First-principles data

crystal, functional, enthalpy of formation [eV/atom], experimental value
chrysoberyl (beryllium aluminum oxide), PBEsol, -3.04, "formation enthalpy = -2301 kJ/mol (298 K, Kubaschewski's thermochemical tables)"